Formula  Symmetry  Case  Method  Remark  Result  expt.
Mg  Fm-3m  (001) surface, 15.8 Å film  MEAM (force field)  -  surface energy 0.8 J/m²  Mg (P63/mmc): mean surface energy = 0.79 J/m²
ilmenite-type LiNbO3  R-3  (10-11) surface, 8.7 Å film  rev-vdW-DF2  -  EA 4.0 eV  LiNbO3 (R3c): electron affinity = 1.5 eV
vacancy-ordered double perovskite rubidium hexachloroplatinate(IV)  Fm3̄m  -  MACE-MPA-0 (machine-learned potential)  -  cell volume per atom 31 Å³ per atom  volume = 26.82 Å³/atom (diffraction)
ZnTe  F-43m  (110) surface, 10.9 Å film  HSE06@PBE  -  ionisation energy 5.7 eV  ionisation energy = 5.76 eV ((110) face)
tellurium  Pm3̄m  -  DFT-PBEsol  -  density of states N(E) averaged over approximately EF ± 0.4 eV 0.586 states/eV per atom  -
h-TiAl₂  -  point defect Ta_Ti, 1 of 12 replaced  r2SCAN+SOC  doubtful: it includes the strain energy of another functional's geometry  ΔE_sub 0.4 eV  -
3R-tantalum diselenide  R3m  2D sheet, 1L nanosheet  r2SCAN+rVV10  -  WF 5.5 eV  TaSe2 (P63/mmc): work function = 5.5 eV (film, 4 layers, in-situ ultraviolet photoemission)
titanium(IV) sulfide  P3̄m1  point defect V_Ti×, S-rich case, periodic cell with 27 atoms  SevenNet-l3i5 (machine-learned potential)  doubtful: it includes the strain energy of another functional's geometry  ΔEf 3.0 eV  -
α-Si3N4  P31c  neutral Si vacancy (site 2 of 2), 28-atom cell, N-rich  DFT-PBEsol  -  ΔEf 9.2 eV  -
1T-hafnium diselenide  -  2D sheet, 4 layers thick  PBE+D3(BJ)  -  EA 5.1 eV  -
hexagonal delafossite ScCuO₂(112̄0) slab  -  4.8 Å slab  DFT-r2SCAN  -  ionisation energy 4.2 eV  -
intermetallic Ni₂In₃(0001) slab  P3̄m1  21.1 Å slab  DFT-PBE  -  density of states N(E) averaged over approximately EF ± 0.2 eV 0.321 states/eV per atom  -
CaZnCu4  Cmmm  -  DFT-PBEsol  doubtful  mixing enthalpy with respect to P6/mmm CaZn₅ and P6/mmm CaCu₅ -21.29 meV per atom  -
ScTiFe2O6  R3  -  DFT-PBE  not the ground state  density 4.575 g/cm³; average nearest-neighbor distance 1.972 Å; lattice parameter a 5.181 Å; c-axis length 14.08 Å; mean nearest-neighbour (NN) distance of titanium for a coordination number of 6 2.002 Å; mean nearest-neighbour (NN) distance of scandium for a coordination number of 6 2.125 Å  -
Mo4S7Se  Cm  Cl substituting for S (site 2 of 7), 7.14% Cl  PBE+D3(BJ)  -  lattice parameter a 25.01 Å; cell parameter along the b axis 3.161 Å; c-axis length 5.478 Å; mean dopant-site bond length (CN = 3) 2.489 Å; relative change in volume per atom -0.084 %  -
β-Ge3N4  P63/m  (0001) surface, 7.8 Å film  PBE+D3(BJ)  -  ionisation energy 6.0 eV  -
intermetallic Ag₂Al₅(112̄0) slab  R3̄m  7.2 Å slab  DFT-PBEsol  -  surface energy 1.1 J/m²  -
zincblende mercuric selenide(110) slab  -  19.9 Å slab  MACE-MPA-0 (machine-learned potential)  -  surface energy 0.1 J/m²  -
Cd₂SeTe  R3m  -  DFT-PBEsol  -  lattice parameter a 4.437 Å; c-axis length 21.72 Å  -
AgTlTe  Pnma  (010) surface, 4.9 Å film  HSE06@PBE  -  computed electronic band gap 1.1 eV  -
potassium stannate  Pnma  point defect V_Sn×, 24-atom cell, chemical potentials of the pure elements  DFT-r2SCAN  doubtful: it includes the strain energy of another functional's geometry  ΔEf 8.4 eV  -
InGa2Al2AsP4  Cm  -  DFT-r2SCAN  doubtful: it includes the strain energy of another functional's geometry  mixing enthalpy with respect to Cm InGa₂Al₂As₅ and Cm InGa₂Al₂P₅ 4.245 meV per atom  -
CoNiGeSi₃(112̄0) slab  R3m  3.9 Å slab  r2SCAN+SOC  -  WF 4.7 eV  -
c-silicon(110) slab  -  slab thickness 3.8 Å, H-passivated  DFT (LDA)  -  EA 3.2 eV  -